Calculations on MoRh2Co (I4/mmm, #139) with GGA-PBEsol yield a formation enthalpy of -0.13 eV/atom.

Calculations on antimony substituting for selenium (Sb(Se)) (3-fold site) in PbCdSe2 (R3m, #160) (substitution level 1/14) with HSE (remark: doubtful: it includes the strain energy of another functional's geometry) yield a ΔE_sub of 2.29 eV.

With r2SCAN+SOC, we obtain for lutetium substituting for scandium (Lu(Sc)) in Sc2ZnAl3 (R-3m, #166) (substitution level 1/8) a DOS near EF (about ±0.4 eV) of 0.620 states/eV per atom.

With r²SCAN, we obtain for the (11-20) surface of AgInSe2 (R-3m) (5.9 Å film) a surface energy σ of 0.64 J/m².

With GGA-PBEsol, we obtain for a neutral rhodium monovacancy (V(Rh)) in perovskite-type TbRh3B (35-atom simulation cell) an average outward breathing displacement of the defect's nearest neighbours of -0.362 Å and a largest displacement magnitude among host-lattice atoms of 0.362 Å.

With r²SCAN, we obtain for Sn substituting for Ga in MnRuCoGa (F-43m) (1 in 8) (remark: doubtful) an a of 5.903 Å, an average distance from the impurity site to the 8 nearest atoms of 2.630 Å and a lattice volume change on a per-atom basis of 3.235 %.

Calculations on TiTaPt2Al4 (Pmm2) with PBEsol+DMFT yield a largest paramagnetic-state d-shell local moment at long times of 0.167 μ_B, a largest instantaneous d-shell moment m_inst of 1.659 μ_B and a m*/m_band of 1.054.

With r2SCAN+D4+SOC, we obtain for CsHg2GaTe4 (I222, #23) a CBM effective mass of 0.26 mₑ.

Calculations on Na2Lu2S3O (C2) with GGA-PBEsol (remark: doubtful: the cell's symmetry or starting geometry may have kept it from a lower structure) yield a V/N of 18.9 Å3/atom.

Calculations on a neutral carbon monovacancy (V(C)) (site 2 of 2) in Hf8C3N3S2 (P-3m1, #164) (48-atom simulation cell) with r2SCAN+D3(BJ) yield a DOS near EF (about ±0.4 eV) of 0.261 states/eV per atom.

Calculations on chlorine substituting for sulfur (Cl(S)) (4-fold site) in NaAsS2 (Cc, #9) (substitution level 1/16) with r²SCAN (remark: doubtful: the result may have an error that comes from the set-up or the analysis) yield an average distance from the impurity site to the 2 nearest atoms of 2.604 Å.

With BEEF-vdW, we obtain for silver substituting for zinc (Ag(Zn)) in Zn3Ga5 (R-3m, #166) (substitution level 1/12) (remark: doubtful) a DOS near EF (about ±0.4 eV) of 0.371 states/eV per atom.

With TM, we obtain for RuIr3(11-20) surface (R-3m, #166) (film thickness 8.1 Å) a DOS near EF (about ±0.2 eV) of 1.251 states/eV per atom.

With r²SCAN, we obtain for PuOBr(100) surface (P4/nmm, #129) (film thickness 8.1 Å) a magnetic moment of 1.67 μB/atom.

Calculations on Ag2CuAl2(10-11) surface (R-3m, #166) (film thickness 9.9 Å) with GGA-PBEsol yield an E_vac − EF of 4.20 eV.

Calculations on YNbO4 (P2/c, #13) with MACE-MPA-0 (machine-learned potential) yield a V/N of 12.7 Å3/atom. Experimentally, YNbO4 (C2/c) has a volume of 12.22 Å³/atom (diffraction).

Calculations on Ba2AgSbO6 (I4/m) with HSE03 yield a calculated Eg of 1.88 eV.

Calculations on the (110) surface of V2Pt (I4/mmm) (9.3 Å film) with r²SCAN yield a surface energy σ of 2.85 J/m².

With r2SCAN+D3(BJ), we obtain for germanium substituting for antimony (Ge(Sb)) in BaSb2B2O7 (R32, #155) (substitution level 1/8) a ΔE_sub of 0.59 eV.

Calculations on Ba2Sr2Se3Te (I4/mmm, #139) with vdW-DF-C09 yield a V/N of 34.6 Å3/atom.

Calculations on gallium substituting for silicon (Ga(Si)) in B20 NiSi (6.25% Ga doping) with LAK yield a DOS near EF (about ±0.4 eV) of 0.304 states/eV per atom.

With r2SCAN+SOC, we obtain for gallium substituting for copper (Ga(Cu)) in Pt7Cu (Fm-3m, #225) (substitution level 1/4) (remark: doubtful: it includes the strain energy of another functional's geometry) a ΔE_sub of -1.19 eV.

With r²SCAN, we obtain for Cs2Rb2K4Pd3PtTe8 (P1, #1) (remark: doubtful) a CBM effective mass of 0.51 mₑ.

With BEEF-vdW, we obtain for zinc substituting for aluminum (Zn(Al)) (site 1 of 3) in Y2Au3Al4Sn (C222, #21) (substitution level 1/12) (remark: doubtful: it includes the strain energy of another functional's geometry) a ΔE_sub of 0.59 eV.

Calculations on Ca3MnGa3Ge2 (P-62m, #189) with HSE yield a calculated Eg of 0.00 eV.

Calculations on tin substituting for indium (Sn(In)) in Sc2InGaN4 (R3m, #160) (substitution level 1/4) with GGA-PBEsol yield a calculated largest energy gap near the Fermi level of 0.722 eV and a calculated energy gap between occupied and unoccupied states of 0.000 eV.

Calculations on the (110) surface of TaNi2Al3 (P4/mmm) (4.0 Å film) with HSE (remark: doubtful: it includes the strain energy of another functional's geometry) yield a surface energy σ of 1.92 J/m².

With HSE, we obtain for Ti3Zn2O(001) surface (P4132, #213) (film thickness 6.7 Å) a calculated Eg of 0.00 eV.

Calculations on a neutral Ni vacancy in Ti2CoNi2Si10 (R-3m) (45-atom cell) with r²SCAN yield a DOS near EF (about ±0.4 eV) of 0.297 states/eV per atom.

Calculations on SrCrMn2F8(010) surface (Cmmm, #65) (film thickness 11.1 Å) with r2SCAN+rVV10 (remark: not the ground state) yield a calculated Eg of 1.25 eV.

Calculations on a (100) film of K2CaBr4 (about 12 Å thick (on the ordered crystal's own axes), with I for the outermost Br) with LDA yield an E_vac − E_VBM of 6.03 eV.

With r2SCAN+rVV10, we obtain for a sheet of Bi2PoSe2 (R3m) (1 layer) (remark: doubtful: it includes the strain energy of another functional's geometry) a formation enthalpy of -0.28 eV/atom.